Sc6ReO12 (R-3): theory against experiment

Lattice constant c: calculated: hybrid DFT (HSE06) 8.687 Å | measured: 8.72 Å (single crystal, single-crystal X-ray diffraction)
Lattice constant a: calculated: hybrid DFT (HSE06) 9.241 Å | measured: 9.248 Å (single crystal, single-crystal X-ray diffraction)